Computed values

La2Cu2Br in No. 166; DFT (PBE); magnetic moment per atom: 0.00 μ_B/atom
PrNbO4 in C2/c; r2SCAN meta-GGA (remark: 4f moments left out); magnetic moment per atom: 0.00 μ_B/atom
CaPt2Ge2 in No. 129; r2SCAN meta-GGA; magnetic moment per atom: 0.00 μ_B/atom
Zn2TeS in No. 115; r2SCAN+rVV10; magnetic moment per atom: 0.00 μ_B/atom
NaLi2AlF6 in No. 86; PBE0; magnetic moment per atom: 0.00 μ_B/atom
Rb2MgCl4 in No. 139; r2SCAN+rVV10; magnetic moment per atom: 0.00 μ_B/atom
Ti3V3Ge2B in No. 189; r2SCAN meta-GGA; magnetic moment per atom: 0.00 μ_B/atom
Tl4MnS3 in No. 156; r2SCAN meta-GGA; magnetic moment per atom: 0.00 μ_B/atom
Sr3Lu8CdO16 in No. 6; HSE06 hybrid DFT; magnetic moment per atom: 0.00 μ_B/atom
Li4(HF2)F3 in No. 187; DFT (PBE); magnetic moment per atom: 0.00 μ_B/atom
W9H11 in R-3m; r2SCAN meta-GGA; magnetic moment per atom: 0.00 μ_B/atom
BaPdH3 in No. 194; r2SCAN meta-GGA; magnetic moment per atom: 0.00 μ_B/atom
Li2Cd2Se3 in No. 137; r2SCAN meta-GGA; magnetic moment per atom: 0.00 μ_B/atom
BiAl(BO3)2 in No. 148; r2SCAN meta-GGA; magnetic moment per atom: 0.00 μ_B/atom
Ba3TaBi2As3 in No. 193; r2SCAN meta-GGA; magnetic moment per atom: 0.00 μ_B/atom
RbPuO4 in Pmmm; r2SCAN meta-GGA; magnetic moment per atom: 0.00 μ_B/atom
KBaCd3As3 in No. 129; r2SCAN meta-GGA; magnetic moment per atom: 0.00 μ_B/atom
NaZnAl3As4 in No. 215; r2SCAN meta-GGA; magnetic moment per atom: 0.00 μ_B/atom
ZnCr2Se4 in No. 227; DFT (PBE); magnetic moment per atom: 0.86 μ_B/atom; vs expt.: saturation moment per atom 0.8571 μB (spinel, 2 K, magnetisation)
RaSrLaI7 in No. 12; r2SCAN+rVV10; magnetic moment per atom: 0.00 μ_B/atom
Gd2MnC4 in I222; r2SCAN meta-GGA; magnetic moment per atom: 1.83 μ_B/atom
YPaO4 in R-3m; r2SCAN meta-GGA; magnetic moment per atom: 0.00 μ_B/atom
GdRu4Ge4Sb2 in No. 121; r2SCAN meta-GGA; magnetic moment per atom: 0.00 μ_B/atom
Ca2AuBi in No. 123; DFT (PBE); magnetic moment per atom: 0.00 μ_B/atom